Q: What does HISS give for LiCu3 in Pmm2?
A: The computed band gap E_g is 0.00 eV.

Q: What does r2SCAN give for Ga2AlPSb2 in P3m1 (biaxial ε_∥ = -2%, (10-10) plane)?
A: The DOS near E_F (about ±0.2 eV) is 0.025 states/eV per atom, the energy difference ΔE with respect to the unstrained lattice is 8.720 meV/atom and the average in-plane normal stress (+ tensile, − compressive) is -2.735 GPa.

Task: estimate the HSE06 result for Na2Pt2P2SO7 in Cm (remark: doubtful: it includes the strain energy of another functional's geometry).
Answer: formation energy referenced to the I4/mcm phases of NaPtPS4 and NaPtPO4 16.50 meV/atom

Experimentally, SiC (3C, F-43m) at ambient pressure has a smallest direct gap of 6.0 eV (298 K).
Q: What does MS0 give for 4H-SiC (pressure: 10 GPa)?
A: The computed direct band gap is 3.943 eV.

Task: estimate the LDA result for PbSi4C4Sn in P3m1 (in the GeSi4C4Sn lattice).
Answer: computed band gap E_g 0.00 eV

Task: estimate the AM05 result for K2MgSiS4 in I-42m.
Answer: computed band gap E_g 3.60 eV

Q: What does PBEsol give for PtCu2In in P4/mmm?
A: The elastic stiffness constant C13 is 142.1 GPa, the elastic stiffness constant C33 is 188.6 GPa, the elastic stiffness constant C44 is 71.73 GPa, the free-carrier plasma energy averaged over all directions is 6.649 eV, the ab-plane unscreened plasma frequency is 7.146 eV and the c-axis unscreened plasma energy is 5.520 eV.

Q: What does HSE06 give for KAcSeTe in R3m?
A: The computed direct band gap is 3.163 eV.

Q: What does PBEsol give for ScAlN2 in P3m1 (at 7.5 GPa)?
A: The mean atomic volume is 11.7 Å3/atom.

Measurements on MoIr3 (P63/mmc) find a volume of 14.29 Å³/atom (diffraction).
Q: What does BEEF-vdW give for MoIr3 in P63/mmc?
A: The mean atomic volume is 14.8 Å3/atom.

Task: estimate the r2SCAN result for Pb4SnSe2Te3 in R3m.
Answer: hole effective mass (harmonic mean over directions) 0.155 m_e

Task: estimate the HSE06 result for TaZrC in P3m1 (on the lattice of HfZrC).
Answer: computed band gap E_g 0.00 eV